DFT results

HfTiZn4 in No. 216, on the lattice of TiNbZn4; LDA (remark: doubtful: differences from other cells or methods may come from unequal k-meshes, smearings or other settings); largest local spin magnetic moment μ_spin 0.671 μB
AuPd5 in No. 123; HSE (remark: doubtful: it relaxed to a cell whose proportions differ from the given one's by over 8%); E_f -0.04 eV atom⁻¹
Ga3Os in No. 136, -1.2% biaxial strain in the (001) plane; r²SCAN; strain-induced change in total energy 3.964 meV atom⁻¹; average in-plane normal stress (+ tensile, − compressive) -3.028 GPa
AsISe2Sr4 in No. 10; GGA-PBEsol; CBM effective mass 0.34 mₑ
BCaCu3 in No. 187; OFR2; electronic DOS in a window of about ±0.2 eV centered on the Fermi energy 0.422 states/eV per atom
SrAl2O4 in P21; r²SCAN; E_f -3.33 eV atom⁻¹; vs experimental value: formation enthalpy = -2325 kJ/mol (298 K, Barin's thermochemical tables)
Cd2MgS6Zn3 in No. 1; rev-vdW-DF2; computed energy band gap 1.75 eV
F6PbRb2Zn in No. 225; LDA; E_f -2.68 eV atom⁻¹
AlAs5Ga2In2 in No. 119, +0.8% biaxial strain in the (001) plane; HSE; lowest zone-centre optic mode frequency (negative when imaginary) 51.05 cm^-1
Cu2PtZr in No. 63; GGA-PBEsol; cell volume per atom 15.1 A^3/atom
CdHgZn2S4 in P-42m; r²SCAN; CBM effective mass 0.14 mₑ
potassium lanthanum sulfide in No. 194; BEEF-vdW; lowest zone-centre optic mode frequency (negative when imaginary) -49.26 cm^-1